| formula | symmetry | case | experiment | theory | remark | calculated direct gap Eg,dir [eV] |
|---|---|---|---|---|---|---|
| AlInO₃ | R3̄c | - | - | r2SCAN | - | 2.790 |
| S₅SeSn₆ | Amm2 | external pressure of 1 GPa | - | TASK | - | 0.449 |
| Al₂GaP₃ | I4̄m2 | under biaxial strain of +2% in the (100) plane | - | LDA (VWN) | - | 1.576 |
| HgZn3S4 | P-4m2 | -2.4% biaxial strain in the (001) plane | - | PBEsol | - | 1.069 |
| Mg₂O₃Zn | P3̄m1 | [0001] axis strained uniaxially by -1% | - | PBEsol | - | 3.192 |
| ordered Hf₀.₂₅Zr₀.₇₅O₂ | Amm2 | [010] axis strained uniaxially by +0.75% | - | HSE06@PBE | - | 6.194 |
| portlandite (CaH₂O₂) | - | under biaxial strain of -1.5% in the (0001) plane | - | PBE0 | - | 6.892 |
| AlAsIn₂P₂ | Imm2 | constrained to the In₂GaP₂As lattice | - | PBE | - | 0.806 |
| ordered Cd₀.₅Zn₀.₅S | Pm | - | - | PBEsol | - | 1.266 |
| GeO₂ | P6₂22 | constrained to the TiO₂ lattice | unstrained GeO2 (rutile, P42/mnm): band gap 4.68 eV | HSE06 | - | 3.326 |
| ordered Ga₀.₅Al₀.₅N | P3m1 | under biaxial strain of -2% in the (0001) plane | - | PBE+D3 | - | 2.728 |
| B₃Ga₂N₆Sc | Cm | - | - | PBEsol | - | 2.721 |
| In₂O₄Pb | Cc | - | - | PW91 | - | 2.473 |
| BaSrZr2O6 | Fm-3m | - | - | PBE | - | 3.372 |
| B₂Ga₃InN₆ | P3m1 | - | - | LDA | - | 0.907 |
| GeMg₂N₄Si | P2₁ | biaxially strained by +1% in the (010) plane, cell otherwise fixed | - | PBEsol | - | 3.384 |
| CdSe₂Sn | - | 2D sheet, uniaxial strain of +3% parallel to the shortest primitive vector, no Poisson relaxation | - | WC | - | 1.515 |
| ordered ZnS₀.₂₅Se₀.₇₅ | Pmm2 | - | - | r2SCAN | doubtful: the gap is so narrow that the bands may be crossed or inverted | 1.629 |
| InSe | - | 2D sheet | - | HSE06@PBE | - | 2.475 |
| wurtzite GaN | P6₃mc | under biaxial strain of +2% in the (0001) plane | unstrained GaN (wurtzite, P63mc): band gap 3.39 eV (298 K) | PBE | - | 1.471 |
| BrCs₂Na₂P | P4mm | - | - | GW (G0W0@PBE) | - | 0.853 |
| GeSeSnTe | R3m | under biaxial strain of +0.5% in the (112̄0) plane | - | PBE0@PBE | - | 1.115 |
| InNaSe₂ | R3̄m | [11̄00] axis strained uniaxially by -1.2% | - | revPBE+D3(BJ) | - | 1.410 |
| Ga3AlAs4 | Pm | +3% shear strain between [001] and [100] | Ga0.75Al0.25As (alloy, F-43m): band gap 1.81 eV (film, 300 K, direct, reflectivity) | HSE06 | - | 1.185 |
| ordered Ge₀.₅Si₀.₅O₂ | Cmmm | external pressure of 3 GPa | - | PBE0@PBE | - | 5.968 |
| BaCaCl₂F₂ | R3̄m | - | - | PBE | - | 3.257 |
| BiKTe₂ | R3̄m | under biaxial strain of +1.6% in the (0001) plane | - | r2SCAN | - | 1.534 |
| 2H-I₂Pb | - | under biaxial strain of -1.5% in the (0001) plane | unstrained I2Pb (P-3m1): band gap 2.55 eV (a direct gap, at about 4 K, from the exciton series) | LDA | - | 1.909 |
| O₈Sn₇Zn | Cm | - | - | PBEsol | - | 0.496 |
| AlGa₂N₃ | P3m1 | P3m1-type order, 17% pairs of dissimilar atoms | AlGa2N3 (alloy, P63mc): band gap 4.09 eV (film, photoluminescence peak) | HSE06 | - | 3.703 |
| Ge4SSe3 | Pm | +3.6% biaxial strain in the (001) plane | - | rev-vdW-DF2 | - | 0.993 |
| AsBa₂Cl₂Cs | P6̄m2 | [112̄0] axis strained uniaxially by +2.25% | - | PBE | - | 0.996 |